Calculations on SiBr4 (tetrabromosilane) (space group P21/c) (at 0.5 GPa) with DFT (r2SCAN) (remark: doubtful) yield a hole effective mass (harmonic mean over directions) of 2.660 m0. With HSE06@PBE, we obtain for ordered Al0.5Ga0.5Sb (space group P-4m2) a theoretical min. direct gap of 0.929 eV. Calculations on In2TeS (space group Ima2) with optB88-vdW yield an atomic volume of 30.3 Å^3/atom. With WC, we obtain for CdAlS2Cl (space group P2/m) (on the lattice of CdScS2Cl) an electron effective mass m* of 0.18 m0. When MnBi2Te4 (R-3m) is measured, the volume is 31.69 Å³/atom (diffraction). Calculations on MnBi2Te4 (space group R-3m) with PET-OMat-S+D3(BJ) (machine-learned potential) (remark: not the ground state) yield an atomic volume of 30.6 Å^3/atom. With PBE+D3(BJ), we obtain for LaOBiS2 (space group P4/nmm) (remark: without LO-TO splitting) an ω_max(Γ) of 492 1/cm. Calculations on KLaSn2O6 (space group P4/mmm) (+2.4% biaxial strain in the (001) plane) with DFT (PBEsol) yield an atomic volume of 13.9 Å^3/atom. With WC, we obtain for MnFeCo3Ni3 (space group P4mm) a magnetic moment per atom of 1.26 Bohr magnetons per atom. With PBE+D3, we obtain for GeSi4C7 (space group P-6) (+0.75% shear strain between [11-20] and [1-100]) a theoretical band gap of 0.24 eV. Calculations on Ba2ZrTiO6 (space group Fm-3m) (-3.6% uniaxial strain along [001]) with DFT (PBEsol) yield an atomic volume of 13.3 Å^3/atom. In the lab, GaS (P63/mmc) shows a highest zone-centre phonon of 360.7 cm⁻¹ (β, 293 K, A1g, Raman-active modes, Raman scattering). Calculations on β-gallium monosulfide with r²SCAN+D3(BJ) (remark: without LO-TO splitting) yield an ω_max(Γ) of 367 1/cm. With vdW-DF, we obtain for ordered PbHf0.5Ti0.5O3 (space group Fm-3m) (-2.25% biaxial strain in the (001) plane, other dimensions held) a theoretical min. direct gap of 2.634 eV.